DFT results

Task: estimate the r2SCAN meta-GGA result for H4Pb2CuO4I2 (P4mm).
Answer: net magnetic moment μ 0.08 μB/atom

Q: What does DFT-LDA give for VSn2SSe5 (P3m1)?
A: The net magnetic moment μ is 0.12 μB/atom.

Q: What does AM05 give for MnBPb (P21/m) (spins up-down-up-down)?
A: The net magnetic moment μ is 0.00 μB/atom.

Q: What does AK13 give for Cr1 F5 Mn1 (C2/c)?
A: The net magnetic moment μ is 1.14 μB/atom.

Q: What does DFT (PBEsol) give for Mn2CoGe (F-43m) (at 12 GPa)?
A: The net magnetic moment μ is 0.75 μB/atom.
In experiments on Mn2CoGe (F-43m) at ambient pressure, the saturation moment per atom is 0.7475 μB (polycrystal, 5 K, SQUID).

Q: What does r²SCAN+rVV10 give for FeBr3 (R-3) (at 2 GPa)?
A: The net magnetic moment μ is 0.00 μB/atom.

Task: estimate the DFT (PBEsol) result for Fe2 O9 Ru1 Sr3 (P4/mmm).
Answer: net magnetic moment μ 0.50 μB/atom

Q: What does HSE06 hybrid DFT give for Ga2 Mn1 O8 Sb1 (Cmmm)?
A: The net magnetic moment μ is 0.17 μB/atom.

Task: estimate the DFT (PBEsol) result for UIrGe2 (Immm).
Answer: net magnetic moment μ 0.46 μB/atom

Q: What does LAK give for Ge1 Li1 Lu1 Ni1 (F-43m) (on the lattice of LiLuNiSi)?
A: The net magnetic moment μ is 0.00 μB/atom.

Task: estimate the vdW-DF2 result for Mg2 O8 V3 (C2/m).
Answer: net magnetic moment μ 0.08 μB/atom

Q: What does r2SCAN meta-GGA give for Au1 Co4 Ta1 (F-43m) (remark: doubtful)?
A: The net magnetic moment μ is 0.99 μB/atom.